How well do first-principles methods describe Cd2B2O5 (P-1)?

Volume. Experiment gives 11.68 Å³/atom (293 K, diffraction). Calculations give 11.63 Å³/atom with r2SCANh, 11.7 Å³/atom with PET-OMAD-S (machine-learned potential), 11.73 Å³/atom with PBEsol, 11.71 Å³/atom with r²SCAN, 11.82 Å³/atom with HSE06, 12.25 Å³/atom with PBE, 12.31 Å³/atom with MACE-MPA-0 (machine-learned potential) and 11.55 Å³/atom with r2SCAN+rVV10.